Computed values

(001) Nb₄CrN₅ surface (#87), 8.6 Å film by optPBE-vdW -> computed band gap 0.00 eV
YAuBi2, (101) film, about 8 Å thick ({112} on the underlying tetragonal axes), with Sn for the outermost Bi by DFT-PBEsol -> computed band gap 0.00 eV
CoPd₄Al₅ (#123) by HISS -> computed band gap 0.00 eV
CrMoB (#125) by DFT-HSE06 -> computed band gap 0.00 eV
(010) AcHO₂ surface (#11), 12.2 Å film by HSEsol -> computed band gap 3.76 eV
ScZrIn, (100) slab, about 8 Å thick, with Pb for the outermost In by HISS+SOC -> computed band gap 0.00 eV
(010) Ba₂GeNAs surface (#11), 10.4 Å film by DFT-HSE06 -> computed band gap 0.69 eV
(111) Sc₆In₂N surface (#225), 5.1 Å film by HISS -> computed band gap 0.00 eV
(010) TiAlNb₂C₄ surface (#12), 6.2 Å film by DFT-PBEsol -> computed band gap 0.00 eV
(101) Hf₅SnSb₂ surface (#140), 12.5 Å film by DFT-HSE06 -> computed band gap 0.00 eV
Ti4CoIr3As4 (P-43m) by DFT-r2SCAN -> computed band gap 1.27 eV
(001) LiCaAs surface (#62), 15.7 Å film by DFT-HSE06 -> computed band gap 1.25 eV
lead chromate (#88) by DD-RSH-CAM -> computed band gap 3.60 eV; vs observed: PbCrO4 (monazite, monoclinic P21/n, P21/c): band gap = 2.3 eV (optical absorption)
ZrTaSi₂C₄ (#1) by DFT-HSE06 -> computed band gap 0.00 eV
TaRhSi (Pnma), (100) surface, 9.5 Å film by DFT-HSE06 -> computed band gap 0.00 eV
Zr2In (P63/mmc), (11-20) surface, 10.0 Å film by DFT-HSE06 -> computed band gap 0.00 eV
Ba3RuN3 (P63/m), (0001) surface, 10.9 Å film by DFT-HSE06 (remark: doubtful: the gap is so narrow that the bands may be crossed or inverted) -> computed band gap 0.07 eV
(110) Sc₂IrAl surface (#123), 11.6 Å film by DFT-HSE06 -> computed band gap 0.00 eV
La₃MnGa₃Ge₂ (#189) by DFT-HSE06 (remark: not the ground state) -> computed band gap 0.00 eV
(100) BaCuPS₄ surface (#82), 16.9 Å film by DFT-r2SCAN -> computed band gap 2.32 eV
Ta2WAl (P4/mmm) by DFT-HSE06 -> computed band gap 0.00 eV
La₄PdPS₂ (#10) by rev-vdW-DF2 -> computed band gap 0.00 eV
(110) Ca₂MgPAs surface (#36), 12.2 Å film by HISS -> computed band gap 1.61 eV
ZnCdHgS₃ (#9) by DFT (LDA) -> computed band gap 0.56 eV